First-principles data

| Compound | Space group | Case | Theory | Result | experimental value |
|---|---|---|---|---|---|
| Ni6 O11 Sb2 | P-1 | - | r2SCAN+U | mass per unit volume 6.20 g/cc | - |
| CsTi2F9 | P4/mmm | - | r²SCAN | formation enthalpy -3.53 eV atom⁻¹ | - |
| Li1 O4 Sc1 Si1 | Pmn2$_{1}$ | - | r²SCAN | formation enthalpy -2.99 eV atom⁻¹ | - |
| MnAs2O6 | P-31m | - | r2SCAN+U | shear modulus 76.1 GPa; Young's modulus (Y) 196 GPa | - |
| Bi2 O3 | Pnma | - | r2SCAN+rVV10 | V/N 17.0 A^3/atom | Bi2 O3 (P-421c): volume = 16.88 Å³/atom (diffraction) |
| Pt7Cu | Fm-3m | - | r²SCAN | calculated E$_{gap}$ 0.00 eV | - |
| Li1 S2 Sc1 | R-3m | - | GGA-PBE | mass per unit volume 2.68 g/cc; formation energy with respect to competing phases -71 meV/atom; cohesive energy (E$_{coh}$) 4.75 eV atom⁻¹ | - |
| Al2 Sb2 Te1 Zn1 | Cm | - | HSEsol | V/N 28.6 A^3/atom | - |
| MoB3P5 | P3m1 | compare: mixture | GGA-PBEsol | V$_{0}$ (PBEsol) 12.96 A^3/atom; E$_{form}$ at the PBEsol level -0.456 eV atom⁻¹ | - |
| Cs1 F7 H1 I1 | Amm2 | - | GGA-PBE | formation enthalpy -1.86 eV atom⁻¹ | - |
| Cl1 I1 Zr1 | Pnma | - | HSEsol | calculated E$_{gap}$ 1.03 eV | - |
| Ag3 I1 S1 | R3 | - | r2SCAN+D4 | formation enthalpy -0.17 eV atom⁻¹ | - |